zirconium(II) iodide (ZrI2) [C2/m, #12]
functional: r2SCAN+D3
volume: 31.7 Å³ per atom
experiment: ZrI2 (P21/m): volume 31.61 Å³/atom (diffraction)

K2Mn2O3(SeO3)2 [R3m, #160]
functional: r2SCAN+U
volume: 13.8 Å³ per atom

NbSi2N4 [P63/mmc, #194]
functional: r2SCAN meta-GGA
volume: 10.8 Å³ per atom

Cu7Mn3O10 [C2/m, #12]
functional: r2SCAN meta-GGA
volume: 13.7 Å³ per atom

Cs2CuMnF6 [I4/mmm, #139]
functional: r2SCAN+rVV10
volume: 15.4 Å³ per atom

Cd3GaSb3 [Cc, #9]
functional: r2SCAN+rVV10
volume: 29.6 Å³ per atom

TiIrP [P-62m, #189]
functional: r2SCAN meta-GGA
volume: 13.9 Å³ per atom

EuZr(BO3)2 [P-31c, #163]
functional: r2SCAN meta-GGA
volume: 12.2 Å³ per atom

NaGdO2 [R-3m]
functional: GGA-PBE
volume: 14.7 Å³ per atom
experiment: NaGdO2 (I41/amd): volume 14.28 Å³/atom (diffraction)

CaHfF6 [Cmcm]
functional: r2SCAN meta-GGA
volume: 21.2 Å³ per atom

ZnMn4S5 [I-4m2, #119]
functional: r2SCAN+rVV10
volume: 20.6 Å³ per atom

KBe4F9 [P-6c2, #188]
functional: r2SCAN0
volume: 11.1 Å³ per atom

BaMnNiAs2 [P4/nmm]
functional: r2SCAN meta-GGA
volume: 21.7 Å³ per atom

CuMgAlCl6 [P1, #1]
functional: r2SCAN+rVV10
volume: 22.2 Å³ per atom

TlTaN2 [I-42d, #122]
functional: r2SCAN+rVV10
volume: 18.6 Å³ per atom

LuNiPb [Pnma, #62]
functional: r2SCAN meta-GGA
volume: 20.1 Å³ per atom

Ba2Mn3P2O2 [I4/mmm]
functional: r2SCAN+rVV10
volume: 18.4 Å³ per atom

calcium scandium oxide (CaSc2O4) [Cmcm, #63]
functional: GGA-PBE
volume: 12.1 Å³ per atom
experiment: CaSc2O4 (Pnma): volume 12.20 Å³/atom (diffraction)

V2ReIr [Fm-3m]
functional: r2SCAN meta-GGA
volume: 13.8 Å³ per atom

LaAc3Fe4O12 [Im-3m, #229]
functional: HSE06 hybrid DFT
volume: 12.3 Å³ per atom

Nb5Pd4P4 [I4/m, #87]
functional: r2SCAN meta-GGA
volume: 15.0 Å³ per atom
experiment: volume 14.86 Å³/atom (295 K, diffraction)

Pb3Bi2Si3O12 [P63/m, #176]
functional: r2SCAN meta-GGA
volume: 14.7 Å³ per atom

CsRbKP [P-3m1, #164]
functional: r2SCAN meta-GGA
volume: 40.1 Å³ per atom

Y(OH)2F [Pmmn]
functional: r2SCAN+rVV10
volume: 9.8 Å³ per atom

CsCu2AuSe2 [C2/m]
functional: GGA-PBE
volume: 32.1 Å³ per atom

CsScSe2 [R-3m, #166]
functional: GGA-PBE
volume: 29.7 Å³ per atom

AgInGeS4 [I-4, #82]
functional: r2SCAN+rVV10
volume: 24.2 Å³ per atom

NaNiF4 [Cmc21, #36]
functional: r2SCAN+U
volume: 11.9 Å³ per atom

SbCl5·H2O [P1, #1]
functional: optB86b-vdW
volume: 22.4 Å³ per atom

ScHSe [P63/mmc]
functional: GGA-PBE
volume: 14.1 Å³ per atom

Fr2TiF6 [Fm-3m, #225]
functional: HSE06 hybrid DFT
volume: 22.9 Å³ per atom

Li4P2Se6 [P-31m]
functional: r2SCAN+rVV10
volume: 20.1 Å³ per atom